Computed values

Ca4Au5Si3 (Cm) by HSE12s (remark: doubtful: the average over energy may be far from the value at the Fermi level itself, and can even change the other way) -> density of electronic states g(E) within roughly 0.4 eV on either side of the Fermi level 0.262 states/eV per atom
monteponite (cadmium oxide) by PBEsol (remark: doubtful: two programs disagree under PBEsol) -> 193 nm refractive index 2.034; vs expt.: refractive index = 2.37 (at 589 nm)
tetragonal Ag2InGaTe4(1 0 0) slab (I-42m), slab thickness = 15.7 Å by HISS -> theoretical E_g 1.34 eV; vs expt.: AgGa0.5In0.5Te2 (alloy, I-42d): band gap = 1.16 eV (film, 295 K, optical absorption edge)
tetragonal Fe7Co (P4/mmm) by vdW-DF2 -> density of electronic states g(E) within roughly 0.4 eV on either side of the Fermi level 0.953 states/eV per atom, spin polarization near the Fermi level 13.19 %, maximum spin magnetic moment on a single atom 2.452 Bohr magnetons
Ba2Mg6Si2Ge (Amm2) by LDA (remark: doubtful: it includes the strain energy of another functional's geometry) -> enthalpy of mixing ΔH_mix from the P-62m end members Ba2Mg6Ge3 and Ba2Mg6Si3 0.003 meV atom⁻¹
tetragonal Fe4Pt4Ni(1 0 0) slab (I4/mmm), slab thickness = 4.0 Å by HSE06 -> magnetization M 1.88 μB/atom
Mg4Zn3O7 (R3m) by PBEsol -> theoretical maximum gap around the Fermi energy 2.293 eV, theoretical occupied-unoccupied gap 2.293 eV
Fe3Al2Si (P63/mmc) by MACE-MPA-0 (machine-learned potential) -> elastic stiffness constant C44 51.34 GPa, Poisson's ratio (Voigt–Reuss–Hill average) 0.320, polycrystalline P-wave velocity 6.826 km s⁻¹, transverse wave speed c_T in a polycrystalline solid 3.513 km s⁻¹, Debye temperature (elastic) 507.8 K
Cs2Rh2NiS4 (Fmmm) by LDA (remark: doubtful: it includes the strain energy of another functional's geometry) -> formation energy -0.87 eV per atom
MgSc3Pt2 (Pmc21), neutral Pt vacancy (next to 4 Mg and 5 Sc), 24-atom cell, from the pure elements by optB88-vdW (remark: doubtful: it includes the strain energy of another functional's geometry) -> E_f 3.44 eV
tetragonal CrAl (P4/nmm), neutral aluminum vacancy (V_{Al}), 32-site supercell, μ_Al at the Al-rich limit by HSE06 (remark: doubtful: it includes the strain energy of another functional's geometry) -> E_f 2.66 eV
trigonal Pd2AuTe6 (P-31m), neutral palladium on the tellurium site (Pd_{Te}), 27 atoms/cell by LDA (remark: doubtful: the cells may differ in a second way, such as a distortion that only some of them made, so their differences needn't come from the stated change) -> density of electronic states g(E) within roughly 0.4 eV on either side of the Fermi level 0.472 states/eV per atom
monoclinic NbMo3S6Se2 (Pm), arsenic dopant on a selenium site (As_{Se}) (next to 1 Mo and 2 Nb), 1 in every 4 substituted by rVV10 -> energy of substitution 1.54 eV
Ba3CaIr2O9 (P-3m1), N substituting for O (next to 2 Ir), 11.1% N by r2SCAN -> unit-cell edge length a 5.843 Å, length of lattice vector c 7.139 Å, mean distance between the dopant and its 2 nearest neighbours 1.830 Å, relative variation of the volume per atom -0.705 %
orthorhombic barium zinc oxysulfide (BaZnOS) (Pca2_1), (1 0 0) surface, slab thickness = 12.5 Å by GAM -> ionization potential (IP) 4.25 eV
Ir7Al (Fm-3m), neutral Al vacancy, 32-atom cell by PBEsol (remark: doubtful) -> density of electronic states g(E) within roughly 0.4 eV on either side of the Fermi level 0.809 states/eV per atom
LiLa2FeO6 (R-3) by OFR2 (remark: not the ground state) -> maximum spin magnetic moment on a single atom 2.312 Bohr magnetons
monoclinic Pd3Te2Se2 (Cm) by rev-vdW-DF2 (remark: doubtful: it includes the strain energy of another functional's geometry) -> formation energy -0.30 eV per atom
monoclinic Cu2ZnSiSe2Te2 (C2), indium dopant on a zinc site (In_{Zn}), 25% In doping by PBEsol+D3(BJ) (remark: doubtful) -> total magnetic moment per cell 0.167 Bohr magnetons, maximum spin magnetic moment on a single atom 0.046 Bohr magnetons
monoclinic NbSnPt2S8 (C2/m), neutral native tin interstitial (Sn_{i}), supercell size: 24 atoms, reference: pure elements by r2SCAN+rVV10 -> E_f 1.12 eV
triclinic MoTlOI4 (P1), neutral iodine on the thallium site (I_{Tl}), 28 atoms/cell by rVV10 (remark: not the ground state) -> total magnetic moment per cell 2 Bohr magnetons, maximum spin magnetic moment on a single atom 0.392 Bohr magnetons
trigonal Sr3Mn2NiO9 (P-3m1) by r2SCAN (remark: doubtful: the cell and its end members may not have kept one structure) -> enthalpy of mixing ΔH_mix from the Pm-3m end members SrNiO3 and SrMnO3 1.428 meV atom⁻¹
tetragonal Ir2PdZn4 (I4/mmm), copper dopant on a palladium site (Cu_{Pd}), 1 in every 4 substituted by HSE06 -> density of electronic states g(E) within roughly 0.4 eV on either side of the Fermi level 0.189 states/eV per atom
monoclinic In2Al5P2As5 (Cm), lead dopant on an indium site (Pb_{In}) (next to 4 As), 1 in every 6 substituted by LDA (remark: doubtful: it includes the strain energy of another functional's geometry) -> energy of substitution 1.47 eV
monoclinic ZrSn2S4Se2 (C2/m) by r2SCAN+rVV10 -> directional harmonic mean hole mass ⟨1/m_h*⟩⁻¹ 0.489 m₀
orthorhombic Zr2Ni2In(1 1 0) slab (Cmmm), slab thickness = 15.0 Å by PBEsol -> γ_surf 2.10 J m-2
tetragonal AgGa6Sn (P4/mmm), magnesium dopant on a silver site (Mg_{Ag}), 1 in every 4 substituted by HSE06 -> density of electronic states g(E) within roughly 0.4 eV on either side of the Fermi level 0.318 states/eV per atom
FeNi4, (100)-oriented slab, ~7 Å thick ({211} of the parent cubic lattice), outermost Ni replaced by Pd by PBEsol -> density of electronic states g(E) within roughly 0.2 eV on either side of the Fermi level 1.314 states/eV per atom, spin polarization near the Fermi level -64.58 %, maximum spin magnetic moment on a single atom 2.758 Bohr magnetons
Zr3S2Se4, neutral S-on-Se antisite (site 2 of 2) in a sheet, 27-atom cell by r2SCAN+rVV10 -> ionization potential (IP) 6.17 eV
BiInSe3 (Pnma) by HSE06 -> formation energy -0.50 eV per atom
monoclinic Rb6Tl3AsP2 (C2) by HSE06 (remark: doubtful: it includes the strain energy of another functional's geometry) -> enthalpy of mixing ΔH_mix from the Amm2 end members Rb2TlAs and Rb2TlP 0.148 meV atom⁻¹
rhombohedral Sc2N (R-3m) by PBEsol -> density of electronic states g(E) within roughly 0.2 eV on either side of the Fermi level 0.860 states/eV per atom, Voigt–Reuss–Hill shear modulus 48.76 GPa, modulus of elasticity (Hill average) 126.4 GPa, elastic stiffness constant C11 244.1 GPa, elastic stiffness constant C12 64.85 GPa, elastic stiffness constant C13 31.93 GPa